Simulation summary

Task: estimate the PBE result for the (010) surface of Mo3NbW2 in Cmm2 (4.5-Å-thick slab).
Answer: vacuum work function 4.49 eV

Task: estimate the PBE result for the (100) surface of rutile-type O2Rh (11.2-Å-thick slab).
Answer: vacuum work function 6.43 eV

Task: estimate the PBEsol result for the (0001) surface of trigonal Te in P3_221 (13.9-Å-thick slab).
Answer: vacuum work function 4.56 eV
Experimentally, Te (P3121) has a work function of 4.95 eV.

Q: What does optB88-vdW give for a thin film exposing the (001) face of HNb (~8 Å thick)?
A: The vacuum work function is 3.81 eV.